First-principles data

r2SCAN gives Pt2Sn (I4/mmm) a ρ(300 K) of 4.6 uOhm cm.
r2SCAN gives monoclinic Cd1 O6 Ru1 Sr2 (C2/m) an average bond length from Sr to its 5 closest atoms of 2.552 Å.
LDA gives orthorhombic Hg1 O2 Zn1 (C222) a computed E_gap of 0.00 eV.
PBEsol predicts that hexagonal Cd2 S3 Zn1 (P6₃mc) has a lowest ω_opt(Γ) (< 0 if imaginary) of 27.43 cm^-1, a κ_l,avg (300 K) of 8.212 W/(m K), a phonon thermal conductivity perpendicular to the c-axis at 300 K of 8.818 W/(m K), a lattice contribution to the c-axis thermal conductivity at 300 K of 7.001 W/(m K) and an average κ_L at 300 K (isotopically pure) of 8.532 W/(m K).
HSE06 predicts that monoclinic Pb3 S2 Se2 Sn1 (Cm) (remark: doubtful: it includes the strain energy of another functional's geometry) has a mixing energy relative to Pb₂SSe and Sn₂SSe in the C2/m structure of 2.726 meV/atom.
r²SCAN+D3(BJ) predicts that monoclinic Cl1 Ga1 (C2/m) (shear strain of +1.2% between the [100] and [010] directions) has a lowest ω_opt(Γ) (< 0 if imaginary) of 61.14 cm^-1.
PBEsol gives rhombohedral Ge1 Pb4 Se2 Te3 (R3m) an effective mass of electrons of 0.12 mₑ.
r2SCAN predicts that monoclinic In8 Pb1 Sn1 (C2/m) (remark: without LO-TO splitting) has a highest Γ-point phonon frequency of 107 cm^-1.
LDA gives orthorhombic Al2 Bi1 La1 O6 (Imm2) (uniaxially strained by +1.5% along [100]) (remark: doubtful: this method may have relaxed the cell to another structure than the given one) a computed E_gap of 2.65 eV.
rVV10 gives monoclinic Pt2 S6 Sn1 (C2/m) an atomic volume of 21.3 Å^3/atom.
PET-MAD-S 1.6 (machine-learned potential) predicts that monoclinic Ca4 Cl5 F3 (Pm) has a shear modulus (VRH average) of 13.12 GPa, an E_Hill of 34.62 GPa, a largest normal-mode wavenumber at the simulation cell's Brillouin-zone center of 361.6 cm^-1, a Voigt-Reuss-Hill Poisson ratio ν_VRH of 0.320, a v_L (polycrystal) of 4.215 km s⁻¹ and a transverse wave speed c_T in a polycrystalline solid of 2.170 km s⁻¹.
PBEsol predicts that tetragonal Ga4 Na1 (I4/mmm) has a ρ(300 K) of 13.5 uOhm cm.
B3LYP predicts that monoclinic As2 Ga5 P3 (Cm) (under 2 GPa) has a computed lowest direct bandgap of 2.614 eV. When GaP0.6As0.4 (alloy, F-43m) is measured, the smallest direct gap is 2.16 eV (polycrystal, 1e+17 carriers per cm³, 300 K, electroreflectance).
r²SCAN+SOC predicts that LuWO4 (P2/c) has an atomic volume of 11.8 Å^3/atom.
r2SCAN predicts that LaIrH6 (R-3m) (+1.2% biaxial strain in the (11-20) plane) has a static dielectric constant ε_0 of 29.0.
r2SCAN predicts that monoclinic K1 Rb1 S5 (Cm) (under 4.5 GPa) has a cell length a of 8.009 Å, a b-axis length of 8.470 Å, a unit-cell parameter c of 6.110 Å, a mass per unit volume of 2.809 g/cm³, an average nearest-neighbour interatomic distance of 2.338 Å and a d_min(Rb–first shell) of 3.142 Å.
r²SCAN+SOC gives orthorhombic Ag1 Na1 Se6 Sr2 Y2 (Amm2) a reciprocal of the direction-averaged inverse hole effective mass of 0.515 mₑ.
PBEsol+D3(BJ) gives orthorhombic C1 Si1 (Imm2) (under 4 GPa) a computed lowest direct bandgap of 1.530 eV. When C1 Si1 (3C, F-43m) at ambient pressure is measured, the smallest direct gap is 6.0 eV (298 K).
PBEsol predicts that rhombohedral Al3 As1 In4 N6 (R3m) has an atomic volume of 14.8 Å^3/atom.
r2SCAN predicts that SrIrZn (P-6m2) has an electronic density of states near the Fermi level (within about 0.2 eV) of 0.336 states/eV per atom, an average electron speed at the Fermi level of 6.978 10⁵ m/s, a free-carrier plasma energy averaged over all directions of 4.487 eV, a ħω_p,ab of 5.149 eV, a Drude plasma energy ħω_p along the c axis of 2.716 eV and a ⟨ρλ⟩ (orientational average) of 18.43 10⁻¹⁶ Ω m².
r²SCAN+D3(BJ)+SOC gives cubic HgTe (F-43m) (biaxial ε_∥ = +0.5%, (110) plane) an atomic volume of 34.7 Å^3/atom. Measurements on unstrained HgTe (F-43m) find a volume of 33.50 Å³/atom (diffraction).
DD-RSH-CAM gives Y2Ge2O7 (C2/m) (-1% biaxial strain in the (001) plane) a computed E_gap of 8.01 eV.
BEEF-vdW gives ZnP2 (P63/mmc) an atomic volume of 16.6 Å^3/atom. Experimentally, ZnP2 (P41212) has a volume of 19.99 Å³/atom (diffraction).
r2SCAN gives trigonal B2 N1 P1 (P3m1) a computed E_gap of 0.67 eV.